DFT results

Experimentally, ThNF (R-3m) has a = 4.009, c = 20.229 Å. At the HSE level, rhombohedral thorium nitride fluoride in R3̄m, no. 166 shows a unit-cell parameter a of 3.997 Å and a lattice parameter c of 20.31 Å.
At the r2SCAN+D3(BJ)-ATM level, a substitutional Mo impurity at the Au site in L12 Au₃Cu (1/24 substitution) shows a near-Fermi-level density of states (DOS, window half-width ≈ 0.4 eV) of 0.321 states/eV per atom, a degree of spin polarisation around EF of -4.96 %, a total spin magnetic moment of the cell of 3.272 μB and a maximum spin magnetic moment on a single atom of 2.373 μB.